Q: What does PBE give for Sc3BTe (Pm-3m, No. 221)?
A: The mean atomic volume is 20.1 Å^3/atom.

Q: What does r2SCAN give for ZnBePN3 (Cc, No. 9)?
A: The mean atomic volume is 9.0 Å^3/atom.

Task: estimate the r2SCAN result for Gd2Re2Be15 (R-3m, No. 166).
Answer: mean atomic volume 11.4 Å^3/atom

Q: What does PBE+U give for CsCr2F6 (C2/m, No. 12)?
A: The mean atomic volume is 17.0 Å^3/atom.

Q: What does r2SCAN give for GdTaO4 (I41/a)?
A: The mean atomic volume is 12.8 Å^3/atom.
Experiment gives GdTaO4 (P2/c) a volume of 12.61 Å³/atom (diffraction).

Task: estimate the r2SCAN result for YIrGa (P-62m, No. 189).
Answer: mean atomic volume 19.0 Å^3/atom

Q: What does r2SCAN give for KIOF4 (Pm, No. 6)?
A: The mean atomic volume is 19.4 Å^3/atom.

Task: estimate the r²SCAN+U result for CdCrF5 (Immm, No. 71).
Answer: mean atomic volume 14.2 Å^3/atom

Q: What does r2SCAN give for Li2RhSb (F-43m, No. 216)?
A: The mean atomic volume is 15.1 Å^3/atom.

Task: estimate the r2SCAN result for SrSc2ThO6 (P21/m).
Answer: mean atomic volume 13.2 Å^3/atom

Q: What does r2SCAN give for CaAu2ZnSi (P4/nmm)?
A: The mean atomic volume is 19.4 Å^3/atom.

Q: What does r²SCANh give for Sr3SnTeS7 (R3c, No. 161)?
A: The mean atomic volume is 31.8 Å^3/atom.

Q: What does r²SCAN+rVV10 give for La2YMnO6 (P21/c)?
A: The mean atomic volume is 13.8 Å^3/atom.

Task: estimate the r²SCAN+U result for Co(ClO2)Cl2 (Cmcm, No. 63).
Answer: mean atomic volume 20.4 Å^3/atom

Task: estimate the r²SCAN+U result for α-NaVO3 (C2/c, No. 15).
Answer: mean atomic volume 13.8 Å^3/atom
In experiments on NaVO3 (Cc), the volume is 13.74 Å³/atom (diffraction).

Q: What does r2SCAN give for BaMgSi (P4/nmm, No. 129)?
A: The mean atomic volume is 28.3 Å^3/atom.
In experiments on it, the volume is 27.88 Å³/atom (diffraction).

Task: estimate the r²SCAN+U result for FeO (P-4m2, No. 115).
Answer: mean atomic volume 12.3 Å^3/atom
As measured, FeO (R-3m) has a volume of 10.04 Å³/atom (12 K, diffraction).

Q: What does r2SCAN give for Hf5Si3C (P6_3/mcm, No. 193)?
A: The mean atomic volume is 16.5 Å^3/atom.

Q: What does PBE give for monoclinic wolframite ScNbO4?
A: The mean atomic volume is 11.9 Å^3/atom.

Task: estimate the r²SCAN+rVV10 result for RbSiF5 (I4/mmm, No. 139).
Answer: mean atomic volume 14.5 Å^3/atom

Task: estimate the r2SCAN result for CuMo2O7 (C2/c, No. 15).
Answer: mean atomic volume 11.7 Å^3/atom

Task: estimate the r2SCAN result for Na2RuTaO6 (Fm-3m, No. 225).
Answer: mean atomic volume 11.7 Å^3/atom

Q: What does r2SCAN give for La4Au3Zn4Si3 (Amm2, No. 38)?
A: The mean atomic volume is 22.1 Å^3/atom.

Task: estimate the r2SCAN result for KBaP (F-43m, No. 216).
Answer: mean atomic volume 37.1 Å^3/atom

Task: estimate the r²SCAN+rVV10 result for Fe2TeO6 (Cm, No. 8).
Answer: mean atomic volume 10.8 Å^3/atom
When Fe2TeO6 (P42/mnm) is measured, the volume is 10.69 Å³/atom (diffraction).

Task: estimate the PBEsol result for CdPbBi2 (P-6m2, No. 187).
Answer: mean atomic volume 31.9 Å^3/atom

Task: estimate the r2SCAN result for Sr2CrMoO5 (I4mm, No. 107).
Answer: mean atomic volume 13.3 Å^3/atom

Task: estimate the PBE result for MnSiO2(OH)2 (P4_2cm, No. 101).
Answer: mean atomic volume 11.1 Å^3/atom

Task: estimate the r²SCAN+U result for CuMnVO5 (C2/c, No. 15).
Answer: mean atomic volume 11.8 Å^3/atom

Task: estimate the r2SCAN result for AgSnTe2 (Pmmn).
Answer: mean atomic volume 27.9 Å^3/atom

Q: What does r²SCAN+rVV10 give for PrAl3C3 (P6_3/mmc, No. 194)?
A: The mean atomic volume is 13.2 Å^3/atom.

Q: What does r²SCAN+rVV10 give for MgTi2TaN5 (Cm, No. 8)?
A: The mean atomic volume is 11.1 Å^3/atom.